According to Boltzmann equation in the hybrid HSE06, cristobalite-type BAsO4 in I-4 (temperature: 300) has an average lattice thermal conductivity at room temperature from the Boltzmann transport equation (HSE06) of 42.32 W m-1 K-1, a HSE06 lattice thermal conductivity along the least conductive direction at room temperature of 35.7 W m-1 K-1, a lattice thermal conductivity anisotropy ratio κ_max/κ_min at room temperature (BTE, HSE06) of 1.28, an average phonon broadening relative to mode frequency at room temperature from the BTE with the HSE06 hybrid functional of 0.76 % and a relative coherence contribution to the lattice thermal conductivity at room temperature (BTE, HSE06) of 0.25 %.

At the Boltzmann equation in the hybrid HSE06 level, ScTa3S6 in R32 (temperature: 300) shows an average lattice thermal conductivity at room temperature from the Boltzmann transport equation (HSE06) of 29.03 W m-1 K-1, a κL along the lowest-κ direction at room temperature (HSE06, BTE) of 12.18 W m-1 K-1, a lattice thermal conductivity anisotropy ratio κ_max/κ_min at room temperature (BTE, HSE06) of 3.07, an average phonon broadening relative to mode frequency at room temperature from the BTE with the HSE06 hybrid functional of 0.38 % and a relative coherence contribution to the lattice thermal conductivity at room temperature (BTE, HSE06) of 0.33 %.

According to Boltzmann equation in the hybrid HSE06, NaCoGe2O6 in P-31m (temperature: 300) has an average lattice thermal conductivity at room temperature from the Boltzmann transport equation (HSE06) of 13.71 W m-1 K-1, a κL along the lowest-κ direction at room temperature (HSE06, BTE) of 1.59 W m-1 K-1, a lattice thermal conductivity anisotropy ratio κ_max/κ_min at room temperature (BTE, HSE06) of 12.44, an average phonon broadening relative to mode frequency at room temperature from the BTE with the HSE06 hybrid functional of 1.41 % and a relative coherence contribution to the lattice thermal conductivity at room temperature (BTE, HSE06) of 4.26 %.

At the Boltzmann equation in the hybrid HSE06 level, CrF2 in P4_2/mnm (temperature: 300) (remark: without scattering by spins) shows an average lattice thermal conductivity at room temperature from the Boltzmann transport equation (HSE06) of 7.44 W m-1 K-1, a κL along the lowest-κ direction at room temperature (HSE06, BTE) of 2.39 W m-1 K-1 and a lattice thermal conductivity anisotropy ratio κ_max/κ_min at room temperature (BTE, HSE06) of 7.34.

According to Boltzmann equation in the hybrid HSE06, CaHf3Pt3CuSn3Sb in R3m (temperature: 300) has an average lattice thermal conductivity at room temperature from the Boltzmann transport equation (HSE06) of 6.30 W m-1 K-1, a HSE06 lattice thermal conductivity along the least conductive direction at room temperature of 2.75 W m-1 K-1, a κL,max/κL,min (HSE06, 300 K) of 2.9, a mean relative phonon linewidth at room temperature (HSE06) of 0.5 % and a relative coherence contribution to the lattice thermal conductivity at room temperature (BTE, HSE06) of 1.22 %.

According to Boltzmann equation in the hybrid HSE06, BaMgPt2O6 in C2/m (temperature: 300) has an average lattice thermal conductivity at room temperature from the Boltzmann transport equation (HSE06) of 12.83 W m-1 K-1, a HSE06 lattice thermal conductivity along the least conductive direction at room temperature of 3.96 W m-1 K-1, a κL,max/κL,min (HSE06, 300 K) of 4.6, a mean relative phonon linewidth at room temperature (HSE06) of 0.9 % and a relative coherence contribution to the lattice thermal conductivity at room temperature (BTE, HSE06) of 1.02 %.

At the Boltzmann equation in the hybrid HSE06 level, NbSbO5 in P-1 (temperature: 300, grain: 50) shows an average lattice thermal conductivity at room temperature from the Boltzmann transport equation (HSE06) of 14.43 W m-1 K-1, a κL along the lowest-κ direction at room temperature (HSE06, BTE) of 11.13 W m-1 K-1, a lattice thermal conductivity anisotropy ratio κ_max/κ_min at room temperature (BTE, HSE06) of 1.65, an average phonon broadening relative to mode frequency at room temperature from the BTE with the HSE06 hybrid functional of 1.10 %, a relative coherence contribution to the lattice thermal conductivity at room temperature (BTE, HSE06) of 2.00 % and a HSE06 mean phonon thermal conductivity κph from the Boltzmann transport equation at room temperature and 50 nm grain size of 6.69 W m-1 K-1.

At the Boltzmann equation in the hybrid HSE06 level, SnAs2 in Pnma (temperature: 300) (remark: k-mesh untested) shows an average lattice thermal conductivity at room temperature from the Boltzmann transport equation (HSE06) of 7.44 W m-1 K-1, a κL along the lowest-κ direction at room temperature (HSE06, BTE) of 2.26 W m-1 K-1 and a lattice thermal conductivity anisotropy ratio κ_max/κ_min at room temperature (BTE, HSE06) of 7.35.

According to Boltzmann equation in the hybrid HSE06, BiVO4 in P2_1/c (temperature: 300) has an average lattice thermal conductivity at room temperature from the Boltzmann transport equation (HSE06) of 1.35 W m-1 K-1, a κL along the lowest-κ direction at room temperature (HSE06, BTE) of 1.10 W m-1 K-1, a lattice thermal conductivity anisotropy ratio κ_max/κ_min at room temperature (BTE, HSE06) of 1.65, a mean relative phonon linewidth at room temperature (HSE06) of 4.7 % and a fraction of the lattice thermal conductivity due to wave-like tunneling at room temperature with the HSE06 hybrid functional of 31 %. In the lab, BiVO4 (C2/c) shows a thermal conductivity of 1.74 W/(m K) (polycrystal, 96% dense, 295 K, laser flash diffusivity with DSC heat capacity).

According to Boltzmann equation in the hybrid HSE06, ThRu4As10P2 in C2/m (temperature: 300) (remark: k-mesh untested) has an average lattice thermal conductivity at room temperature from the Boltzmann transport equation (HSE06) of 5.27 W m-1 K-1, a κL along the lowest-κ direction at room temperature (HSE06, BTE) of 5.08 W m-1 K-1 and a lattice thermal conductivity anisotropy ratio κ_max/κ_min at room temperature (BTE, HSE06) of 1.08.

At the Boltzmann equation in the hybrid HSE06 level, Zn2AsN3 in Imm2 (temperature: 300) shows an average lattice thermal conductivity at room temperature from the Boltzmann transport equation (HSE06) of 42.25 W m-1 K-1, a κL along the lowest-κ direction at room temperature (HSE06, BTE) of 37.89 W m-1 K-1, a lattice thermal conductivity anisotropy ratio κ_max/κ_min at room temperature (BTE, HSE06) of 1.29, an average phonon broadening relative to mode frequency at room temperature from the BTE with the HSE06 hybrid functional of 0.82 % and a relative coherence contribution to the lattice thermal conductivity at room temperature (BTE, HSE06) of 0.40 %.

At the Boltzmann equation in the hybrid HSE06+D3 level, ZrMo2O8 in C2/c (temperature: 300) shows an average lattice thermal conductivity at room temperature from the Boltzmann transport equation (HSE06) of 6.51 W m-1 K-1, a κL along the lowest-κ direction at room temperature (HSE06, BTE) of 2.19 W m-1 K-1, a lattice thermal conductivity anisotropy ratio κ_max/κ_min at room temperature (BTE, HSE06) of 4.40, an average phonon broadening relative to mode frequency at room temperature from the BTE with the HSE06 hybrid functional of 1.80 % and a relative coherence contribution to the lattice thermal conductivity at room temperature (BTE, HSE06) of 6.00 %.

According to Boltzmann equation in the hybrid HSE06, beta-B2O3 (temperature: 300) has an average lattice thermal conductivity at room temperature from the Boltzmann transport equation (HSE06) of 120.37 W m-1 K-1, a κL along the lowest-κ direction at room temperature (HSE06, BTE) of 108.46 W m-1 K-1, a lattice thermal conductivity anisotropy ratio κ_max/κ_min at room temperature (BTE, HSE06) of 1.17, an average phonon broadening relative to mode frequency at room temperature from the BTE with the HSE06 hybrid functional of 0.32 % and a relative coherence contribution to the lattice thermal conductivity at room temperature (BTE, HSE06) of 0.29 %. Measurements on B2O3 (amorphous) find a thermal conductivity of 0.52 W/(m K) (298 K, hot-wire).

At the Boltzmann equation in the hybrid HSE06 level, ordered K1.5Na1.5Ni2O4 in P1 (temperature: 300) (remark: without scattering by spins) shows an average lattice thermal conductivity at room temperature from the Boltzmann transport equation (HSE06) of 1.84 W m-1 K-1, a κL along the lowest-κ direction at room temperature (HSE06, BTE) of 0.71 W m-1 K-1 and a lattice thermal conductivity anisotropy ratio κ_max/κ_min at room temperature (BTE, HSE06) of 4.23.

According to Boltzmann equation in the hybrid HSE06, BeAl10O16 in R3m (temperature: 300, grain: 20) has an average lattice thermal conductivity at room temperature from the Boltzmann transport equation (HSE06) of 16.50 W m-1 K-1, a κL along the lowest-κ direction at room temperature (HSE06, BTE) of 16.26 W m-1 K-1, a lattice thermal conductivity anisotropy ratio κ_max/κ_min at room temperature (BTE, HSE06) of 1.04, an average phonon broadening relative to mode frequency at room temperature from the BTE with the HSE06 hybrid functional of 0.96 %, a relative coherence contribution to the lattice thermal conductivity at room temperature (BTE, HSE06) of 7.16 % and a HSE06 mean lattice thermal conductivity κ_lat at room temperature including boundary scattering in 20 nm grains of 6.3 W m-1 K-1.

At the Boltzmann equation in the hybrid HSE06 level, NaAuO2 in C2/m (temperature: 300) shows an average lattice thermal conductivity at room temperature from the Boltzmann transport equation (HSE06) of 15.46 W m-1 K-1, a HSE06 lattice thermal conductivity along the least conductive direction at room temperature of 2.88 W m-1 K-1, a κL,max/κL,min (HSE06, 300 K) of 13.6, a mean relative phonon linewidth at room temperature (HSE06) of 2.8 % and a relative coherence contribution to the lattice thermal conductivity at room temperature (BTE, HSE06) of 1.00 %.

At the Boltzmann equation in the hybrid HSE06 level, HgHfV2O8 in I-4 (temperature: 300) shows an average lattice thermal conductivity at room temperature from the Boltzmann transport equation (HSE06) of 2.60 W m-1 K-1, a κL along the lowest-κ direction at room temperature (HSE06, BTE) of 1.94 W m-1 K-1, a lattice thermal conductivity anisotropy ratio κ_max/κ_min at room temperature (BTE, HSE06) of 1.51, an average phonon broadening relative to mode frequency at room temperature from the BTE with the HSE06 hybrid functional of 3.34 % and a relative coherence contribution to the lattice thermal conductivity at room temperature (BTE, HSE06) of 21.68 %.

According to Boltzmann equation in the hybrid HSE06, TaBO4 in I41/amd (temperature: 300) has an average lattice thermal conductivity at room temperature from the Boltzmann transport equation (HSE06) of 48.47 W m-1 K-1, a HSE06 lattice thermal conductivity along the least conductive direction at room temperature of 44.8 W m-1 K-1, a lattice thermal conductivity anisotropy ratio κ_max/κ_min at room temperature (BTE, HSE06) of 1.25, an average phonon broadening relative to mode frequency at room temperature from the BTE with the HSE06 hybrid functional of 0.62 % and a relative coherence contribution to the lattice thermal conductivity at room temperature (BTE, HSE06) of 0.94 %.

At the Boltzmann equation in the hybrid HSE06 level, ZnAl2SiN4 in I-42m (temperature: 300) shows an average lattice thermal conductivity at room temperature from the Boltzmann transport equation (HSE06) of 70.97 W m-1 K-1, a κL along the lowest-κ direction at room temperature (HSE06, BTE) of 70.41 W m-1 K-1, a lattice thermal conductivity anisotropy ratio κ_max/κ_min at room temperature (BTE, HSE06) of 1.02, an average phonon broadening relative to mode frequency at room temperature from the BTE with the HSE06 hybrid functional of 0.40 % and a relative coherence contribution to the lattice thermal conductivity at room temperature (BTE, HSE06) of 0.22 %.

At the Boltzmann equation in the hybrid HSE06 level, TmCuZnS3 in R3m (temperature: 300) shows an average lattice thermal conductivity at room temperature from the Boltzmann transport equation (HSE06) of 4.35 W m-1 K-1, a κL along the lowest-κ direction at room temperature (HSE06, BTE) of 3.26 W m-1 K-1, a lattice thermal conductivity anisotropy ratio κ_max/κ_min at room temperature (BTE, HSE06) of 1.50, an average phonon broadening relative to mode frequency at room temperature from the BTE with the HSE06 hybrid functional of 3.45 % and a relative coherence contribution to the lattice thermal conductivity at room temperature (BTE, HSE06) of 3.59 %.

According to Boltzmann equation in the hybrid HSE06, HfSnO4 in Cmmm (temperature: 300) has an average lattice thermal conductivity at room temperature from the Boltzmann transport equation (HSE06) of 33.70 W m-1 K-1, a κL along the lowest-κ direction at room temperature (HSE06, BTE) of 25.49 W m-1 K-1, a lattice thermal conductivity anisotropy ratio κ_max/κ_min at room temperature (BTE, HSE06) of 1.88, an average phonon broadening relative to mode frequency at room temperature from the BTE with the HSE06 hybrid functional of 1.03 % and a relative coherence contribution to the lattice thermal conductivity at room temperature (BTE, HSE06) of 0.95 %.

According to Boltzmann equation in the hybrid HSE06, Be4SeO7 in P6_3mc (temperature: 300) has an average lattice thermal conductivity at room temperature from the Boltzmann transport equation (HSE06) of 56.56 W m-1 K-1, a κL along the lowest-κ direction at room temperature (HSE06, BTE) of 50.77 W m-1 K-1, a lattice thermal conductivity anisotropy ratio κ_max/κ_min at room temperature (BTE, HSE06) of 1.17, an average phonon broadening relative to mode frequency at room temperature from the BTE with the HSE06 hybrid functional of 0.39 % and a relative coherence contribution to the lattice thermal conductivity at room temperature (BTE, HSE06) of 0.68 %.

At the Boltzmann equation in the hybrid HSE06 level, GaSbO4 in I4_1md (temperature: 300) shows an average lattice thermal conductivity at room temperature from the Boltzmann transport equation (HSE06) of 25.18 W m-1 K-1, a HSE06 lattice thermal conductivity along the least conductive direction at room temperature of 23.6 W m-1 K-1, a lattice thermal conductivity anisotropy ratio κ_max/κ_min at room temperature (BTE, HSE06) of 1.20, an average phonon broadening relative to mode frequency at room temperature from the BTE with the HSE06 hybrid functional of 1.07 % and a relative coherence contribution to the lattice thermal conductivity at room temperature (BTE, HSE06) of 2.27 %.

According to Boltzmann equation in the hybrid HSE06, LaCu2O4 in C2/m (temperature: 300) (remark: without scattering by spins, k-mesh untested) has an average lattice thermal conductivity at room temperature from the Boltzmann transport equation (HSE06) of 8.44 W m-1 K-1, a HSE06 lattice thermal conductivity along the least conductive direction at room temperature of 5.06 W m-1 K-1 and a κL,max/κL,min (HSE06, 300 K) of 3.

At the Boltzmann equation in the hybrid HSE06 level, HgNb2O6 in Pbcn (temperature: 300) shows an average lattice thermal conductivity at room temperature from the Boltzmann transport equation (HSE06) of 1.91 W m-1 K-1, a κL along the lowest-κ direction at room temperature (HSE06, BTE) of 1.49 W m-1 K-1, a lattice thermal conductivity anisotropy ratio κ_max/κ_min at room temperature (BTE, HSE06) of 1.84, a mean relative phonon linewidth at room temperature (HSE06) of 3.2 % and a relative coherence contribution to the lattice thermal conductivity at room temperature (BTE, HSE06) of 29.07 %.

At the Boltzmann equation in the hybrid HSE06 level, ordered Ga0.25Al0.75N in R3m (temperature: 300, grain: 20) shows an average lattice thermal conductivity at room temperature from the Boltzmann transport equation (HSE06) of 137.65 W m-1 K-1, a κL along the lowest-κ direction at room temperature (HSE06, BTE) of 75.22 W m-1 K-1, a lattice thermal conductivity anisotropy ratio κ_max/κ_min at room temperature (BTE, HSE06) of 2.24, an average phonon broadening relative to mode frequency at room temperature from the BTE with the HSE06 hybrid functional of 0.20 % and a relative coherence contribution to the lattice thermal conductivity at room temperature (BTE, HSE06) of 1.00 %.

At the Boltzmann equation in the hybrid HSE06 level, stannite CuZn2GaSe4 in I-42m (temperature: 300) shows an average lattice thermal conductivity at room temperature from the Boltzmann transport equation (HSE06) of 8.48 W m-1 K-1, a κL along the lowest-κ direction at room temperature (HSE06, BTE) of 8.10 W m-1 K-1, a lattice thermal conductivity anisotropy ratio κ_max/κ_min at room temperature (BTE, HSE06) of 1.14 and an average phonon broadening relative to mode frequency at room temperature from the BTE with the HSE06 hybrid functional of 1.43 %.

At the Boltzmann equation in the hybrid HSE06 level, GaGeCN in R3m (temperature: 300, grain: 20) shows an average lattice thermal conductivity at room temperature from the Boltzmann transport equation (HSE06) of 159.80 W m-1 K-1, a κL along the lowest-κ direction at room temperature (HSE06, BTE) of 156.65 W m-1 K-1, a lattice thermal conductivity anisotropy ratio κ_max/κ_min at room temperature (BTE, HSE06) of 1.03, an average phonon broadening relative to mode frequency at room temperature from the BTE with the HSE06 hybrid functional of 0.17 %, a relative coherence contribution to the lattice thermal conductivity at room temperature (BTE, HSE06) of 0.19 % and a HSE06 mean lattice thermal conductivity κ_lat at room temperature including boundary scattering in 20 nm grains of 18.8 W m-1 K-1.

According to Boltzmann equation in the hybrid HSE06, LaNdAl2O6 in R32 (temperature: 300, grain: 20) has an average lattice thermal conductivity at room temperature from the Boltzmann transport equation (HSE06) of 6.51 W m-1 K-1, a κL along the lowest-κ direction at room temperature (HSE06, BTE) of 5.72 W m-1 K-1, a lattice thermal conductivity anisotropy ratio κ_max/κ_min at room temperature (BTE, HSE06) of 1.41, an average phonon broadening relative to mode frequency at room temperature from the BTE with the HSE06 hybrid functional of 2.40 %, a relative coherence contribution to the lattice thermal conductivity at room temperature (BTE, HSE06) of 11.00 % and a HSE06 mean lattice thermal conductivity κ_lat at room temperature including boundary scattering in 20 nm grains of 4.7 W m-1 K-1.

At the Boltzmann equation in the hybrid HSE06 level, InSiAsO6 in P312 (temperature: 300) shows an average lattice thermal conductivity at room temperature from the Boltzmann transport equation (HSE06) of 20.16 W m-1 K-1, a κL along the lowest-κ direction at room temperature (HSE06, BTE) of 16.16 W m-1 K-1, a lattice thermal conductivity anisotropy ratio κ_max/κ_min at room temperature (BTE, HSE06) of 1.37, an average phonon broadening relative to mode frequency at room temperature from the BTE with the HSE06 hybrid functional of 0.73 % and a relative coherence contribution to the lattice thermal conductivity at room temperature (BTE, HSE06) of 1.00 %.

According to Boltzmann equation in the hybrid HSE06, MgSnVO3F3 in P2_1 (temperature: 300) (remark: without scattering by spins) has an average lattice thermal conductivity at room temperature from the Boltzmann transport equation (HSE06) of 9.78 W m-1 K-1, a HSE06 lattice thermal conductivity along the least conductive direction at room temperature of 4.59 W m-1 K-1 and a κL,max/κL,min (HSE06, 300 K) of 3.7.

According to Boltzmann equation in the hybrid HSE06, AlSi3C3N in P3m1 (temperature: 300, grain: 20) has an average lattice thermal conductivity at room temperature from the Boltzmann transport equation (HSE06) of 285.54 W m-1 K-1, a κL along the lowest-κ direction at room temperature (HSE06, BTE) of 205.59 W m-1 K-1, a lattice thermal conductivity anisotropy ratio κ_max/κ_min at room temperature (BTE, HSE06) of 1.58, an average phonon broadening relative to mode frequency at room temperature from the BTE with the HSE06 hybrid functional of 0.15 %, a relative coherence contribution to the lattice thermal conductivity at room temperature (BTE, HSE06) of 0.03 % and a HSE06 mean lattice thermal conductivity κ_lat at room temperature including boundary scattering in 20 nm grains of 28.4 W m-1 K-1.